PtTe2 (P-3m1), (10-10) surface, 7.0 Å film; DFT (PBE); work function: 4.8 eV; vs observed: PtTe2 (1T, P-3m1): work function 4.65 eV (single crystal, (001) face, ultraviolet photoelectron spectroscopy)
PdPtSbSn (P3m1, trigonal), (11-20) face, film thickness 4.1 Å; DFT (PBE); work function: 4.5 eV
Zr$_3$CN$_2$ (I4/mmm, tetragonal), (001) face, film thickness 7.0 Å; DFT (PBE); work function: 2.4 eV
CoFe (Cmmm, orthorhombic), (100) face, film thickness 4.2 Å; DFT (PBEsol); work function: 4.1 eV
GeSb$_2$Se$_4$ (R3m, rhombohedral), atomically thin sheet, number of layers: 2; DFT-LDA (remark: doubtful); work function: 4.5 eV
zuktamrurite (iron diphosphide), (010) face, film thickness 8.5 Å; DFT (PBE) (remark: doubtful); work function: 5.2 eV
PdNi (R-3m, rhombohedral), (10-10) face, film thickness 6.1 Å; DFT (PBEsol); work function: 5.0 eV
LaRu2As2 (I4/mmm), (100) surface, 4.2 Å film; r2SCAN meta-GGA; work function: 3.9 eV
TiCrTe$_4$ (C2/m, monoclinic), atomically thin sheet, layer count 1; rev-vdW-DF2; work function: 5.1 eV
AuPt, (110) thin film, ca. 8 Å thick; DFT (PBEsol); work function: 5.6 eV
Li$_3$Al$_2$, (10-11) thin film, thickness ≈ 11 Å, indexed as {411} in the underlying cubic cell, Cd substituted for the outermost Li; rSCAN; work function: 4.2 eV
fluorite-type cobalt disilicide, (110) face, film thickness 9.4 Å; DFT (PBEsol); work function: 4.9 eV; vs observed: CoSi2 (Fm-3m): work function 4.77 eV (photoemission in ultrahigh vacuum)
C40 tantalum disilicide, (0001) face, film thickness 8.7 Å; DFT (PBE); work function: 4.2 eV; vs observed: TaSi2 (P6222): work function 4.71 eV (298 K)
Nb2W3 (Fmmm), (010) surface, 4.5 Å film; r2SCAN meta-GGA; work function: 4.6 eV
HfSi, (100) film, about 14 Å thick, with Ti for the outermost Hf; DFT (PBEsol); work function: 3.1 eV
vanadium dioxide (VO$_2$), (100) thin film, ca. 9 Å thick; PBE+U; work function: 6.1 eV
In$_2$GaSb$_3$ (Imm2, orthorhombic), (010) face, film thickness 6.8 Å; DFT-LDA; work function: 4.7 eV
YIn3, (111) film, about 10 Å thick, with Mg for the outermost In; DFT (PBEsol); work function: 3.6 eV
CrB-type BaPb (Cmcm), (001) surface, 12.0 Å film; DFT (PBEsol); work function: 3.0 eV
BiSbSTe2, P substituting for Te (next to 2 Bi and 1 Sb) in a sheet, 12.5% P; LAK (remark: doubtful); work function: 5.1 eV
YSc2In2N5 (C2/m), (100) surface, 9.5 Å film; rev-vdW-DF2; work function: 5.3 eV
titanium diantimonide (TiSb$_2$) (I4/mcm, tetragonal), (101) face, film thickness 6.6 Å; DFT (PBE); work function: 4.4 eV
BiCrS$_2$Br$_2$ (Pmm2, orthorhombic), atomically thin sheet, number of layers: 2; rev-vdW-DF2 (remark: doubtful); work function: 6.1 eV
manganese metal (Mn) (Fm-3m, cubic), (110) face, film thickness 5.0 Å; WC (remark: doubtful); work function: 4.5 eV; vs observed: Mn (I-43m): work function 3.83 eV (recommended value)
theta-Al2Cu (I4/mcm), (100) surface, 6.0 Å film; DFT (PBEsol); work function: 4.5 eV
niobium arsenide (NbAs) (I4$_1$md, tetragonal), (100) face, film thickness 8.6 Å; rev-vdW-DF2; work function: 4.7 eV
MnP-type vanadium monosulfide, (001) face, film thickness 11.4 Å; DFT (PBE); work function: 4.4 eV
SnPbGe2 (Pmn21), (100) surface, 8.8 Å film; r²SCAN+D3(BJ); work function: 4.5 eV
tin monophosphide (SnP) (I4mm, tetragonal), (100) face, film thickness 7.7 Å; PW91; work function: 4.6 eV
Zr$_2$CN (P4/mmm, tetragonal), (110) face, film thickness 13.8 Å; DFT (PBE); work function: 3.0 eV
ZrTiBr$_2$ (P3m1, trigonal), atomically thin sheet, number of layers: 3; PBE+D3(BJ) (remark: doubtful); work function: 4.1 eV
α-zirconium monosilicide, (100) face, film thickness 13.9 Å; optB88-vdW; work function: 3.0 eV